First-principles data

crystal, space group, case, method, remark, ω_max(Γ) [cm^-1], experimental value
anatase titanium(IV) oxide, "I4_1/amd, #141", at 4.5 GPa, PET-OMAD-S (machine-learned potential), without LO-TO splitting, 630, "TiO2 (anatase, I41/amd) at ambient pressure: highest zone-centre phonon = 639 cm⁻¹ (powder, Raman)"
wurtzite beryllium monoxide, "P6_3mc, #186", at 12 GPa, DFT (PBEsol), without LO-TO splitting, 910, "BeO (bromellite, P63mc) at ambient pressure: highest zone-centre phonon = 1097 cm⁻¹ (Raman)"
rutile tin(IV) oxide, "P4_2/mnm, #136", -1% biaxial strain in the (001) plane, MACE-MPA-0+D3(BJ) (machine-learned potential), without LO-TO splitting, 745, "unstrained SnO2 (rutile, P42/mnm): highest zone-centre phonon = 782 cm⁻¹ (single crystal, B2g, Raman active)"
tetragonal IrPdSi2, "P4/mmm, #123", -, PET-OMat-S (machine-learned potential), without LO-TO splitting, 352, -
tetragonal Zr2HfCN2, "I4/mmm, #139", -, DFT (PBEsol), without LO-TO splitting, 566, -
rhombohedral ordered Ga0.25Sc0.25In0.5N, "R-3m, #166", -, DFT (PBEsol), without LO-TO splitting, 609, -
tetragonal TaRhAl2, "P4/mmm, #123", -, r2SCAN meta-GGA, without LO-TO splitting, 366, -
cubic Be2C (diberyllium carbide), "Fm-3m, #225", -, DFT (PBE), without LO-TO splitting, 694, -
CuS, P63/mmc, -, DFT (PBEsol), without LO-TO splitting, 274, "CuS (hexagonal covellite, P63/mmc): highest zone-centre phonon = 471 cm⁻¹ (film, Raman spectroscopy)"
C, Fd-3m, +1.6% biaxial strain in the (001) plane, DFT (PBEsol), without LO-TO splitting, 1280, "unstrained C (diamond, Fd-3m): highest zone-centre phonon = 1331 cm⁻¹ (Raman)"
hexagonal CdAuSn, "P6_3/mmc, #194", -, MACE-MPA-0 (machine-learned potential), without LO-TO splitting, 121, -
alpha-gallium sesquioxide, -, at 3 GPa, DFT (PBEsol), without LO-TO splitting, 684, "Ga2O3 (corundum, R-3c): highest zone-centre phonon = 686.7 cm⁻¹ (film, Raman scattering)"
AuCu3-type ScIn3, -, -, PET-OMAD-S (machine-learned potential), without LO-TO splitting, 185, -
β-elemental tin, "I4_1/amd, #141", at 3 GPa, PBE+D3(BJ), without LO-TO splitting, 144, "Sn (beta-Sn, body-centred tetragonal, I41/amd) at ambient pressure: highest zone-centre phonon = 125.1 cm⁻¹ (300 K, Raman scattering)"
rock salt potassium iodide, -, -, r2SCAN+D3(BJ), without LO-TO splitting, 109, "KI (Fm-3m): highest zone-centre phonon = 101 cm⁻¹ (film, far-infrared transmission)"
tetragonal TiTaW2, "P4/mmm, #123", -, PET-OMat-S (machine-learned potential), without LO-TO splitting, 247, -
tetragonal ordered Nb0.5Ta0.5W, "P4/mmm, #123", -, DFT (PBEsol), without LO-TO splitting, 244, -
tetragonal TiTaMoAl, "P4mm, #99", -, DFT (PBEsol), without LO-TO splitting, 313, -
NaCl-type indium(II) telluride, -, -, DFT (PBEsol), without LO-TO splitting, 90, -
periclase (magnesium monoxide), -, -, DFT (PBEsol), without LO-TO splitting, 393, "highest zone-centre phonon = 396.5 cm⁻¹ (rocksalt, single crystal, 295 K, infrared reflectance)"
L12 NbRh3, -, -, PET-OMAD-S (machine-learned potential), without LO-TO splitting, 214, -
trigonal InAl2Sb3, "P3m1, #156", -, DFT (PBEsol), without LO-TO splitting, 317, -
Be, P63/mmc, at 5 GPa, r2SCAN meta-GGA, without LO-TO splitting, 742, -
GaAlN2, P4/mmm, "-3% uniaxial strain along [001], other dimensions held", r2SCAN meta-GGA, without LO-TO splitting, 751, -